Simulation summary

Calculations on a (11-20)-oriented TaNbC2 surface (#187) (4.5 Å thick) with DFT-PBEsol yield a calculated bandgap energy of 0.00 eV.
With rev-vdW-DF2, we obtain for a nanosheet of α-tin selenide (number of layers: 1) (remark: doubtful) a conduction-band effective mass of 0.12 mₑ.
With DFT-PBE, we obtain for a thin (111)-oriented layer of nickel disilicide (about 12 Å thick, with copper in place of the outermost silicon) a calculated bandgap energy of 0.00 eV.
Calculations on AlInGa8Sb10 (Pm) with DFT-PBEsol yield a density of 5.433 g/cc, a ⟨dNN⟩ of 2.652 Å, a length of lattice vector a of 7.535 Å, a unit-cell parameter b of 4.379 Å, a c of 17.93 Å and a cell angle beta (conventional cell) of 97.84 °.
Measurements on the (110) surface of GaAs (F-43m) find an electron affinity of 4.07 eV (single crystal, (110) face, photoelectric threshold minus gap). Calculations on a (110)-oriented gallium arsenide surface (8.2 Å thick) with revPBE+D3 yield an electron affinity χ of 3.59 eV.
With DFT-PBE, we obtain for a (110)-oriented Heusler TiAlRu2 surface (#225) (6.4 Å thick) (remark: doubtful: it includes the strain energy of another functional's geometry) a specific surface energy of 2.30 J/m².
Calculations on a phosphorus dopant on a carbon site (next to 4 V and 2 Zr) in ZrVC2 (#123) (1 in every 16 substituted) with DFT-r2SCAN yield a density of states within about 0.4 eV of the Fermi energy of 0.394 states/eV per atom.
Calculations on Sn3MgO4 (#2) with DFT-r2SCAN yield a reciprocal of the direction-averaged inverse hole effective mass of 1.046 mₑ.
With PBE+D3(BJ), we obtain for a nanosheet of Bi2Sb4Te9 (#12) (2L) a ⟨dNN⟩ of 3.034 Å, a thickness excluding van der Waals radii of 17.66 Å and an avg. interlayer spacing of 10.09 Å.
With DFT-PBE, we obtain for Si substituting for Ge (next to 3 Pd and 6 Ti) in TiPdGe (P31m) (1 in 9) a substitutional energy of -0.36 eV.
With PBE+D3(BJ), we obtain for Cs6Cu2SO (#164) a calculated bandgap energy of 1.56 eV.
Calculations on a (0001)-oriented D019 Ni3Sn surface (8.4 Å thick) with DFT-PBEsol yield a specific surface energy of 1.67 J/m².
Calculations on SnGe (#166) with DFT-PBEsol yield a length of lattice vector a of 4.321 Å, a c of 21.17 Å, a density of 5.568 g/cc, a ⟨dNN⟩ of 2.556 Å and a d_min (non-H atoms only) of 2.465 Å.
With DFT-PBEsol, we obtain for a (110)-oriented eta-AuSn4 surface (#68) (8.6 Å thick) a density of states within about 0.2 eV of the Fermi energy of 0.459 states/eV per atom.
Calculations on a (100)-oriented RuPb2 surface (#136) (6.7 Å thick) with PET-OMAD-S (machine-learned potential) yield a specific surface energy of 0.89 J/m².
Calculations on N substituting for C (next to 6 Ti) in NbTi3C4 (R-3m) (1 in 16) with DFT-PBE yield a length of lattice vector a of 3.091 Å, a c of 30.22 Å, an average distance from the dopant site to its 6 nearest neighbors of 2.176 Å and a relative variation of the volume per atom of -0.355 %.
Calculations on the (100) surface of HfO2 (Pca21) (5.2 Å film) with DFT-PBEsol yield an E_vac − E_VBM of 7.44 eV.
With SevenNet-l3i5 (machine-learned potential), we obtain for a chlorine dopant on an oxygen site (next to 2 Ge) in GeSiN2O (#8) (1 in every 6 substituted) a substitutional energy of 2.71 eV.
With PET-OMAD-S (machine-learned potential), we obtain for Nb8As5P3 (#1) a compression modulus of 165 GPa.
Calculations on a nanosheet of SnBiSbSe4 (#160) (number of layers: 1) with rVV10 (remark: doubtful) yield an E_vac − E_VBM of 5.67 eV.
With MACE-MPA-0 (machine-learned potential), we obtain for a copper dopant on a silver site (next to 12 Ag) in Ag3Al4 (#139) (1 in every 15 substituted) a substitutional energy of 0.33 eV.
Calculations on the (11-20) surface of LaY3O6 (P3m1) (5.6 Å film) with HSE06+D3(BJ) yield a calculated smallest direct gap of 3.672 eV.
Calculations on a phosphorus dopant on a selenium site in MgZn2S2Se (#156) ((0001) biaxial strain ε∥ = +1.5% (ordered-cell indexing), 1 of 4 sublattice sites) with DFT-PBE (remark: doubtful: the moment doesn't fit the electron count, so bands are partly filled on this k-mesh) yield a total spin magnetic moment of the cell of 0.554 Bohr magnetons and a maximum spin magnetic moment on a single atom of 0.116 Bohr magnetons.
Experimentally, Bi (R-3m) has a volume of 35.39 Å³/atom (diffraction). Calculations on rhombohedral bismuth (#166) with PET-MAD-S 1.6 (machine-learned potential) yield an atomic volume of 36.8 A^3/atom.